Simulation summary

Crystal; Space group; Case; experimental value; Theory; Remark; Result
MoTiTe4; P-6m2; neutral Li at an interstitial site, 24-atom cell, chemical potentials of the pure elements; -; DFT (r2SCAN); doubtful: it includes the strain energy of another functional's geometry; formation energy -1.17 eV
USn3 (111) surface; Pm-3m; 7.9 Å slab; -; r²SCAN+SOC; "not the ground state; doubtful"; density of states within about 0.2 eV of the Fermi level 0.542 states/eV per atom
Sn4Ge4SeSTe6; P-1; -; -; DFT-PBEsol; -; computed band gap 0.00 eV
CsCu3S2; P-3m1; Cl substituting for S, 1 in 12; -; DFT-PBEsol; -; substitution energy 1.44 eV
Cs5H4Br (010) surface; C2/m; 9.1 Å slab; -; HSEsol; -; ionization potential 3.80 eV
HfZrSeTe3; Cm; -; -; rev-vdW-DF2; -; density of states within about 0.4 eV of the Fermi level 0.241 states/eV per atom
orthorhombic copper germanate; Pmma; substitutional Cd on the Ge site, 1/6 substitution; undoped CuGeO3 (Pmma): optical gap 3.5 eV (roughly, at an unstated temperature, from the absorption edge); hybrid DFT (HSE06); "not the ground state; doubtful"; computed widest gap near the Fermi level 1.883 eV
indium(I) selenide (In2Se); P-3m1; (0001) face, 11.1 Å slab; -; rMS-RPBEl; doubtful: it includes the strain energy of another functional's geometry; surface energy 0.21 J/m²
stannite-type Cu2ZnGeTe4; -; substitutional Co on the Ge site, 1/4 substitution; -; DFT (r2SCAN); doubtful: the moment doesn't fit the electron count, so bands are partly filled on this k-mesh; "net spin moment of the cell 2.244 μB; largest spin moment on one atom 2.114 μB"
lithium zinc germanate (Li2ZnGeO4); Pmn21; -; -; DFT (LDA); doubtful; hole mass (harmonic mean over directions) 1.353 m_e
HfZr2AuN; P4/mmm; -; -; DFT (r2SCAN); -; "density 10.95 g/cm³; mean distance to the nearest neighbour 2.391 Å; mean distance from Hf to its 2 nearest neighbours 2.194 Å; mean distance from Zr to its 2 nearest neighbours 2.223 Å"
CrRh2; I4/mmm; -; -; PET-OMat-S (machine-learned potential); -; "elastic constant C44 152.2 GPa; Poisson's ratio (Hill average) 0.258; longitudinal speed of sound in a polycrystal 6.104 km/s; transverse speed of sound in a polycrystal 3.485 km/s; elastic Debye temperature 487.0 K"
Zr4GaC3; P63/mmc; neutral Zr vacancy (3-fold site), cell size N_atoms = 48; -; DFT (r2SCAN); -; density of states within about 0.4 eV of the Fermi level 0.253 states/eV per atom
SrCaZn2Si2; P-3m1; -; -; BEEF-vdW; doubtful: it includes the strain energy of another functional's geometry; formation energy -0.43 eV per atom
HfCoNiGa; F-43m; -; -; DFT (r2SCAN); -; "density of states within about 0.4 eV of the Fermi level 0.279 states/eV per atom; spin polarisation near the Fermi level 21.86 %; largest spin moment on one atom 1.483 μB"
RhPCl2; P3m1; sheet, 1 layer; -; HSE06+BSE; -; "binding energy of the lowest direct exciton 1.160 eV; energy of the lowest bright exciton 2.387 eV"